First-principles data

compound	space group	system	functional	remark	result	experiment
Pd2YSb2	P4/nmm	-	r2SCAN+rVV10	-	average DOS within approximately ±0.2 eV of the Fermi level 0.503 states/eV per atom	-
ZnMg2O3	Immm	(010) slab, thickness t = 6.4 Å	PBEsol+D3(BJ)	doubtful: it includes the strain energy of another functional's geometry	specific surface energy 1.63 J m⁻²	-
GaPt	P213	Hg_Ga defect, 1 of 16 replaced	PBEsol	doubtful	average DOS within approximately ±0.4 eV of the Fermi level 0.282 states/eV per atom	-
indium	-	(001)-oriented film, thickness ~13 Å, Al replacing the outermost In atoms	PBEsol	-	average nearest-neighbor distance 2.915 angstrom; thickness excluding van der Waals radii 9.602 angstrom; nearest-neighbour separation between a substitutional atom and the host film 2.813 angstrom	-
HfZrC2	R-3m	Ge substituting for C, 1 in 32	r²SCAN	-	cell length a 3.324 angstrom; lattice parameter c 16.29 angstrom; doped-site bond distance d_avg, averaged over the 6 nearest neighbours 2.500 angstrom; volume change per atom 1.682 %	-
Hf2ZrSe6	P-31m	sheet, 3 layers	r2SCAN+D3(BJ)-ATM	-	IP 5.90 eV	-
shandite Sn2Co3S2	-	Bi_Sn defect (6-fold site), 1 of 8 replaced	MACE-MPA-0 (machine-learned potential)	-	substitution energy E_sub 0.54 eV	-
MnLiS2	R-3m	-	MACE-MPA-0 (machine-learned potential)	not the ground state	volume per atom 16.0 A^3/atom	-
titanium dioxide-II	-	-	PBEsol	-	cell length a 4.539 angstrom; lattice constant b 5.498 angstrom; lattice parameter c 4.882 angstrom; density ρ 4.353 g/cc; average nearest-neighbor distance 1.869 angstrom; separation of the closest pair of atoms 1.869 angstrom	a = 4.531, b = 5.501, c = 4.906 Å (powder, on the paper's own axes), density = 4350 kg/m³ (α-PbO2 type, orthorhombic, theoretical (X-ray) density)
tantalum pentoxide	Cmmm	(010) slab, thickness t = 19.5 Å	PET-OMat-S (machine-learned potential)	-	specific surface energy 0.62 J m⁻²	-
Ga2AlP2Sb	P3m1	neutral Sb vacancy, 24-atom cell	PBEsol	-	mean outward displacement of first-shell atoms from the defect site -0.402 angstrom; maximum displacement of a host atom from its unrelaxed position 0.680 angstrom	-
GeSb2Se2Te2	-	2D slab	HSE06	doubtful	IP 6.28 eV	-
spinel MgGa2O4	Fd-3m	-	PBEsol	-	volume per atom 10.5 A^3/atom	-
TaTiGe2Si2	C2	(100) slab, thickness t = 8.5 Å	LDA	-	average DOS within approximately ±0.2 eV of the Fermi level 0.516 states/eV per atom	-
Al3Cu2Ni	P-3m1	(10-10) slab, thickness t = 7.1 Å	optB86b-vdW	-	average DOS within approximately ±0.2 eV of the Fermi level 0.360 states/eV per atom	-
B1 hafnium carbide	-	(001) slab, thickness t = 16.1 Å	PBE	-	specific surface energy 1.90 J m⁻²	HfC (phase not stated): mean surface energy = 1.825 J/m² (1773 K, multiphase equilibrium)
GeSi3O8	Cmmm	neutral Va_Si defect (site 2 of 2), 24-atom cell, chemical potentials of the pure elements	PBEsol	-	formation energy E_f 14.21 eV	-
Hf3S4	C2/m	(001) slab, thickness t = 16.9 Å	PBE	-	computed band gap E_g 0.00 eV	-
NbTaO5	Pm	neutral Nb_Ta defect, 28-atom simulation cell	HSE06@PBE	-	computed width of the largest electronic gap close to E_F 3.629 eV; computed E_LUMO − E_HOMO 3.629 eV	-
2H-TaS2	P63/mmc	sheet, 4 layers	PBE+D3(BJ)	-	average DOS within approximately ±0.2 eV of the Fermi level 0.735 states/eV per atom	-
MnP-type chromium phosphide	-	(001) slab, thickness t = 8.9 Å	PBE	doubtful	workfunction 4.88 eV	-
PdSe2	Pa-3	(010) surface, 6.4 Å film	PBEsol	-	average nearest-neighbor distance 2.463 angstrom; z_max − z_min of the slab's atomic positions 4.631 angstrom; separation of the closest pair of atoms 2.438 angstrom	-
Pb6S3SeTe2	P2/m	(110) surface, 3.8 Å film	PBE	-	computed band gap E_g 0.40 eV	-
SnCuAg2	Pmn21	(100) slab, thickness t = 9.2 Å	r²SCAN	-	average DOS within approximately ±0.2 eV of the Fermi level 0.229 states/eV per atom	-
PtCo	-	(11-20)-oriented film, slab thickness ca. 8 Å, Miller indices {110} referred to the underlying cubic lattice	vdW-DF-cx	-	workfunction 5.05 eV	-
zinc blende gallium phosphide	-	(110) slab, thickness t = 9.7 Å	HSE06@PBE	-	CBM depth below vacuum 4.09 eV	electron affinity = 3.74 eV ((110) face, photoemission ionisation energy less the band gap)
Heusler Fe2MnSi	-	(110) slab, thickness t = 7.8 Å	PBEsol	doubtful	magnetic moment 0.38 Bohr magnetons per atom	-
chalcostibite copper antimony disulfide	Pnma	-	HSE06	-	computed band gap E_g 1.64 eV	band gap = 1.5 eV (approximate)
RbCsCl2	P-3m1	(10-10) slab, thickness t = 8.0 Å	PBEsol	-	specific surface energy 0.16 J m⁻²	-
vacancy-ordered double perovskite cesium hexachlorostannate	-	(111) slab, thickness t = 18.6 Å	LDA	-	specific surface energy 0.15 J m⁻²	-
VTiO4	-	2D slab	PBEsol	-	magnetic moment 0.17 Bohr magnetons per atom	-
3R-niobium disulfide	-	-	PET-OMat-S (machine-learned potential)	doubtful: it includes the strain energy of another functional's geometry	formation energy -1.00 eV per atom	NbS2 (phase not stated): formation enthalpy = -356 kJ/mol (298.15 K)